formula & space group & method & result & experiment \\
\hline
dimorphite (As4S3) & Pnma & optB88-vdW & isotropic shear modulus 5.22 GPa; isotropic Young's modulus 13.5 GPa; isotropic Poisson's ratio 0.290; elastic constant C11 18.3 GPa; elastic constant C12 8.4 GPa; elastic constant C13 7.7 GPa & - \\
L12 ZrRh$_{3}$ & - & vdW-DF-cx & isotropic shear modulus 125 GPa; isotropic Young's modulus 318 GPa; isotropic Poisson's ratio 0.276; elastic constant C11 352 GPa; elastic constant C12 178 GPa; elastic constant C13 178 GPa & - \\
scheelite-type PbWO4 & I41/a & revPBE & isotropic shear modulus 19.0 GPa; isotropic Young's modulus 51.4 GPa; isotropic Poisson's ratio 0.350; elastic constant C11 86.8 GPa; elastic constant C12 50.5 GPa; elastic constant C13 42.3 GPa & - \\
orthorhombic CuFe$_{2}$S$_{3}$ & - & BLYP & isotropic shear modulus 24.6 GPa; isotropic Young's modulus 64.4 GPa; isotropic Poisson's ratio 0.309; elastic constant C11 98.9 GPa; elastic constant C12 35.3 GPa; elastic constant C13 35.1 GPa & - \\
KF & Fm-3m & BEEF-vdW & isotropic shear modulus 16.1 GPa; isotropic Young's modulus 40.2 GPa; isotropic Poisson's ratio 0.248; elastic constant C11 54.9 GPa; elastic constant C12 12.5 GPa; elastic constant C13 12.5 GPa & shear modulus 16 GPa, Young's modulus 41 GPa, Poisson's ratio 0.274 (298 K), C11 65.6 GPa (NaCl structure, single crystal, 298 K, adiabatic, ultrasonic), C12 14.6 GPa (NaCl structure, single crystal, 298 K, adiabatic, ultrasonic) \\
beta-Ga$_{2}$O$_{3}$ & C2/m, monoclinic & vdW-DF2 & isotropic shear modulus 63.5 GPa; isotropic Young's modulus 165 GPa; isotropic Poisson's ratio 0.303; elastic constant C11 197 GPa; elastic constant C12 101 GPa; elastic constant C13 96.7 GPa & shear modulus 79.9 GPa (single crystal, resonant ultrasound spectroscopy), Young's modulus 228 GPa (β, single crystal), Poisson's ratio 0.295 (β, single crystal) \\
chalcopyrite CuGaS$_{2}$ & I$\bar{4}$2d, tetragonal & MS2 & isotropic shear modulus 36.9 GPa; isotropic Young's modulus 96.6 GPa; isotropic Poisson's ratio 0.309; elastic constant C11 114 GPa; elastic constant C12 68.3 GPa; elastic constant C13 69.4 GPa & - \\
rock-salt PbTe & Fm$\bar{3}$m, cubic & r2SCAN+rVV10 & isotropic shear modulus 27.5 GPa; isotropic Young's modulus 68.5 GPa; isotropic Poisson's ratio 0.245; elastic constant C11 125 GPa; elastic constant C12 4.7 GPa; elastic constant C13 4.7 GPa & shear modulus 22.6 GPa, Young's modulus 56.9 GPa, Poisson's ratio 0.26, C11 108 GPa (NaCl structure, single crystal, 298 K, ultrasonic), C12 7.7 GPa (single crystal, 298 K, adiabatic) \\
FeV2O4 & Fd-3m & rVV10 & isotropic shear modulus 40.5 GPa; isotropic Young's modulus 113 GPa; isotropic Poisson's ratio 0.397; elastic constant C11 222 GPa; elastic constant C12 164 GPa; elastic constant C13 164 GPa & - \\
Er & P6$_{3}$/mmc, hexagonal & RPBE & isotropic shear modulus 28.3 GPa; isotropic Young's modulus 69.1 GPa; isotropic Poisson's ratio 0.221; elastic constant C11 80.0 GPa; elastic constant C12 25.0 GPa; elastic constant C13 19.6 GPa & shear modulus 29.6 GPa (low reliability), Young's modulus 73.1 GPa (polycrystal, 298 K), Poisson's ratio 0.24 (298 K), C11 86.34 GPa (hexagonal, single crystal, 298 K), C12 29.4 GPa (single crystal), C13 22.6 GPa (single crystal) \\
inverse spinel CoFe$_{2}$O$_{4}$ & Imma, orthorhombic & r2SCANh & isotropic shear modulus 73.5 GPa; isotropic Young's modulus 197 GPa; isotropic Poisson's ratio 0.337 & CoFe2O4 (Fd-3m): Poisson's ratio 0.307 (polycrystal, 95% dense, ultrasonic longitudinal and transverse speeds) \\
grossular (Ca$_{3}$Al$_{2}$Si$_{3}$O$_{12}$) & - & r2SCAN+D4 & isotropic shear modulus 110 GPa; isotropic Young's modulus 273 GPa; isotropic Poisson's ratio 0.238; elastic constant C11 332 GPa; elastic constant C12 94.9 GPa; elastic constant C13 94.9 GPa & shear modulus 104 GPa (garnet, 298 K), Poisson's ratio 0.24 (grossular), C11 321.7 GPa (grossular, garnet, single crystal, 298 K, 99 mol% grossular), C12 91 GPa (295 K, Brillouin scattering) \\